Calculated properties

Q: What does PBEsol give for FeCo3Ni3 (P6_3/m) (ε_biax = -3.6% in the (0001) plane)?
A: The cell volume per atom is 9.9 Å3/atom.

Task: estimate the PBEsol result for wurtzite AlP (ε_biax = -1.5% in the (0001) plane).
Answer: cell volume per atom 20.0 Å3/atom

Task: estimate the PBEsol result for Be3N2 (P6_3/mmc) (ε_biax = +1.5% in the (0001) plane).
Answer: cell volume per atom 7.1 Å3/atom
Experimentally, unstrained Be3N2 (Ia-3) has a volume of 6.75 Å³/atom (diffraction).

Task: estimate the PBEsol result for LuCoGa5 (P4/mmm) (+0.8% [110] uniaxial strain).
Answer: cell volume per atom 16.3 Å3/atom

Q: What does MACE-MPA-0 (machine-learned potential) give for Zr3Se (Cmcm) (+3% uniaxial strain along [010])?
A: The cell volume per atom is 20.9 Å3/atom.

Task: estimate the PBEsol result for VFeCoGa (F-43m) (+0.8% [001] uniaxial strain).
Answer: cell volume per atom 11.4 Å3/atom

Task: estimate the PBEsol result for InRuO3 (Pnma).
Answer: cell volume per atom 11.0 Å3/atom

Q: What does PET-OMat-S (machine-learned potential) give for W2V2CN3 (Cmmm)?
A: The cell volume per atom is 9.7 Å3/atom.

Task: estimate the MS-PBEl result for LaAgO3 (Pm-3m).
Answer: cell volume per atom 13.6 Å3/atom

Task: estimate the r2SCAN result for Ag5SbO4S (P4/nmm).
Answer: cell volume per atom 17.0 Å3/atom

Q: What does mBEEF give for VWSiC3 (P3m1)?
A: The cell volume per atom is 11.4 Å3/atom.

Task: estimate the PBEsol result for Ta3Ru4Ti (I4/mmm).
Answer: cell volume per atom 15.2 Å3/atom

Task: estimate the MACE-MPA-0 (machine-learned potential) result for Sc3MoHf3N8 (R-3m).
Answer: cell volume per atom 11.9 Å3/atom

Task: estimate the vdW-DF2 result for HfSeHBr (R3m).
Answer: cell volume per atom 20.8 Å3/atom

Q: What does r2SCAN give for CrTi5MoN7 (R3m)?
A: The cell volume per atom is 9.5 Å3/atom.

Q: What does SevenNet-0 (machine-learned potential) give for TiMnO4 (P2_1/c) (ε_biax = +2% in the (001) plane)?
A: The cell volume per atom is 10.5 Å3/atom.

Q: What does PBEsol give for β-CuCNS (R3m) (ε_biax = -3% in the (10-10) plane)?
A: The cell volume per atom is 16.2 Å3/atom.
As measured, unstrained CuCNS (Pbca) has a volume of 16.53 Å³/atom (diffraction).

Task: estimate the rVV10 result for PbH3F (Pnma).
Answer: cell volume per atom 14.7 Å3/atom

Q: What does r2SCAN+D3(BJ) give for C18H10F3NO6S4 (P-1) (at 3 gigapascals)?
A: The cell volume per atom is 9.9 Å3/atom.
Measurements on C18H10F3NO6S4 (P-1) at ambient pressure find a volume of 11.74 Å³/atom (300 K, diffraction).

Q: What does r2SCAN give for Ge4Si5C3 (P3m1)?
A: The cell volume per atom is 15.9 Å3/atom.

Q: What does PET-OMat-S (machine-learned potential) give for YHfFe2CGe2 (Cm) (at 7.5 gigapascals)?
A: The cell volume per atom is 14.4 Å3/atom.

Task: estimate the HSE06 result for Cu2HfP2 (P-3m1) (ε_biax = -1.5% in the (0001) plane).
Answer: cell volume per atom 15.1 Å3/atom

Q: What does vdW-DF-cx give for SiHBr3 (P6_3) (remark: doubtful: it relaxed to a cell whose proportions differ from the given one's by over 8%)?
A: The cell volume per atom is 29.8 Å3/atom.

Task: estimate the PBEsol result for Sc2GeO4 (Fd-3m).
Answer: cell volume per atom 13.0 Å3/atom

Task: estimate the PBEsol result for BaLa2FeS5 (I4/mcm) (spin polarization neglected).
Answer: cell volume per atom 22.2 Å3/atom

Q: What does PBEsol give for CsNa2TaSe3O (Cm) (at 1 gigapascals)?
A: The cell volume per atom is 26.9 Å3/atom.

Q: What does N12 give for Pb4GeS4Se (R3m)?
A: The cell volume per atom is 25.5 Å3/atom.

Q: What does PBEsol give for LaCsSe2 (R-3m)?
A: The cell volume per atom is 34.9 Å3/atom.

Task: estimate the r2SCAN result for NbCrN (P4/nmm) (-0.5% uniaxial strain along [110]).
Answer: cell volume per atom 11.0 Å3/atom
As measured, unstrained NbCrN (P4/nmm) has a volume of 11.36 Å³/atom (diffraction).

Task: estimate the SOGGA result for AuPAs (P2_13).
Answer: cell volume per atom 18.3 Å3/atom

Task: estimate the PBEsol result for CsKCu2C4 (P4/mmm) (ε_biax = +1.5% in the (001) plane).
Answer: cell volume per atom 26.1 Å3/atom

Task: estimate the PET-MAD-S 1.6 (machine-learned potential) result for Y2Ga2Se (R-3m) (ε_biax = +1.5% in the (0001) plane).
Answer: cell volume per atom 22.8 Å3/atom